{"formula": "IrCoAl2", "sg": "P4/mmm, No. 123", "case": "uniaxial [110] strain of -2%", "xc": "DFT (PBEsol)", "N(E) within ~0.2 eV of E_F [states/eV per atom]": 0.337, "⟨v_F⟩ [10⁵ m/s]": 3.673, "spin polarization near the Fermi level [%]": 15.11, "highest spin moment of any atom [μ_B]": 0.190, "elastic strain energy [meV atom⁻¹]": 5.543, "σ (uniaxial, tension positive) [GPa]": -6.943}
{"formula": "RuPdNi2Si4", "sg": "Pm, No. 6", "xc": "DFT (PBEsol)", "N(E) within ~0.2 eV of E_F [states/eV per atom]": 0.247}
{"formula": "PdPtAsI", "case": "2D sheet, +2% in-plane biaxial strain", "xc": "DFT (PBEsol)", "N(E) within ~0.2 eV of E_F [states/eV per atom]": 0.375, "elastic strain energy [meV atom⁻¹]": 9.653, "mean in-plane 2D stress (positive = tensile) [N/m]": 2.350}
{"formula": "Sr2TiRuO6", "sg": "P4/mmm, No. 123", "case": "-2.4% (100) biaxial strain", "xc": "r2SCAN meta-GGA", "N(E) within ~0.2 eV of E_F [states/eV per atom]": 0.154, "spin polarization near the Fermi level [%]": -75.58, "highest spin moment of any atom [μ_B]": 1.418, "elastic strain energy [meV atom⁻¹]": 20.02, "mean biaxial stress (tension positive) [GPa]": -11.36}
{"formula": "Li2CdSnGe2", "sg": "R3m, No. 160", "xc": "DFT (PBEsol)", "N(E) within ~0.2 eV of E_F [states/eV per atom]": 0.173}
{"formula": "MoVS3Se", "sg": "P3m1, No. 156", "case": "-1.2% (0001) biaxial strain", "xc": "WC", "N(E) within ~0.2 eV of E_F [states/eV per atom]": 0.460, "spin polarization near the Fermi level [%]": -21.71, "highest spin moment of any atom [μ_B]": 0.358}
{"formula": "Nb2CN", "sg": "Pmm2, No. 25", "xc": "DFT (PBEsol)", "N(E) within ~0.2 eV of E_F [states/eV per atom]": 0.551, "⟨v_F⟩ [10⁵ m/s]": 3.624}
{"formula": "AuMnP", "sg": "P-62m, No. 189", "xc": "DFT (PBE)", "N(E) within ~0.2 eV of E_F [states/eV per atom]": 0.764, "spin polarization near the Fermi level [%]": -31.60, "highest spin moment of any atom [μ_B]": 3.641}
{"formula": "CoAuSi2As2", "sg": "R3m", "xc": "DFT (PBE)", "N(E) within ~0.2 eV of E_F [states/eV per atom]": 0.589}
{"formula": "NbTi3C4", "sg": "Pmmm, No. 47", "case": "-1.2% (001) biaxial strain", "xc": "r2SCAN+rVV10", "remark": "doubtful: the k-mesh, or the interpolation on it, may be too coarse", "N(E) within ~0.2 eV of E_F [states/eV per atom]": 0.217}
{"formula": "ZrTiVN3", "sg": "P3m1, No. 156", "case": "uniaxial [1-100] strain of -1.6%", "xc": "DFT-LDA", "N(E) within ~0.2 eV of E_F [states/eV per atom]": 0.504}
{"formula": "WMoS6", "sg": "P4/mmm, No. 123", "xc": "DFT (PBE)", "N(E) within ~0.2 eV of E_F [states/eV per atom]": 0.662}
{"formula": "TiPt3Si4", "sg": "Pm", "case": "+1.5% biaxial strain in the (001) plane", "xc": "DFT (PBEsol)", "remark": "doubtful: the average over energy may be far from the value at the Fermi level itself, and can even change the other way", "N(E) within ~0.2 eV of E_F [states/eV per atom]": 0.565}
{"formula": "In2NAs", "sg": "P-4m2, No. 115", "xc": "DFT (PBE)", "N(E) within ~0.2 eV of E_F [states/eV per atom]": 0.143}
{"formula": "TiW", "sg": "R-3m", "xc": "r2SCAN meta-GGA", "N(E) within ~0.2 eV of E_F [states/eV per atom]": 1.387, "⟨v_F⟩ [10⁵ m/s]": 3.919, "total energy with respect to the R3 structure [meV atom⁻¹]": 219.4}
{"formula": "L10 NiFe", "sg": "P4/mmm", "case": "+3% biaxial strain in the (110) plane", "experiment": "unstrained NiFe (alloy, Fm-3m): ordered moment 2.6 μB (for Fe, neutron diffuse scattering)", "xc": "DFT-LDA", "N(E) within ~0.2 eV of E_F [states/eV per atom]": 0.823, "⟨v_F⟩ [10⁵ m/s]": 3.641, "spin polarization near the Fermi level [%]": -11.32, "highest spin moment of any atom [μ_B]": 2.316, "elastic strain energy [meV atom⁻¹]": 13.60, "mean biaxial stress (tension positive) [GPa]": 6.310}